First-principles data

We ran HSE06 on defect chalcopyrite CdGa2S4 (space group I-4, tetragonal) and found that its theoretical band gap is 3.26 eV. In the lab, CdGa2S4 (I-4) shows a band gap of 3.44 eV.